First-principles data

[GGA-PBEsol] PbSi3Ge4 (R3m): atomic volume = 23.5 Å³/atom
[vdW-DF3-opt1] fluorite calcium fluoride: atomic volume = 13.2 Å³/atom; vs expt.: volume 13.58 Å³/atom (diffraction)
[PET-MAD-S 1.6 (machine-learned potential)] CuSrBaO2Se (#139), +0.5% equibiaxial strain in (001): atomic volume = 19.0 Å³/atom
[B3LYP] CsKCd2Cl4Br2 (I4/mmm): atomic volume = 32.1 Å³/atom
[r2SCAN+SOC] Au2Pt3 (#164): atomic volume = 16.1 Å³/atom
[PBEsol+D3] BBr3 (P63/m), at 2 GPa: atomic volume = 24.7 Å³/atom; vs expt.: BBr3 (P63/m) at ambient pressure: volume 30.65 Å³/atom (diffraction)
[GGA-PBEsol] YSc2GaN4 (Pm): atomic volume = 13.7 Å³/atom
[r²SCAN] Ca2SrNAs (#123): atomic volume = 23.2 Å³/atom
[mBEEF] Cd2Zr3O8 (C2/m): atomic volume = 14.4 Å³/atom
[BLYP+D3] Ba4ClF7 (#6): atomic volume = 21.2 Å³/atom
[PET-OMAD-S (machine-learned potential)] TiSi6C7 (#160): atomic volume = 10.7 Å³/atom
[r²SCAN] Nb2GaC (R-3m): atomic volume = 14.6 Å³/atom
[vdW-DF3-opt2] BiPbPtO6 (#149): atomic volume = 14.1 Å³/atom
[DFT-LDA] Mg2BrI3 (Pm), -3% uniaxial strain along [010]: atomic volume = 30.1 Å³/atom
[HSE12s+SOC] CuPd4La (#65): atomic volume = 18.0 Å³/atom
[vdW-DF-cx] Co2IrLa (#12): atomic volume = 17.9 Å³/atom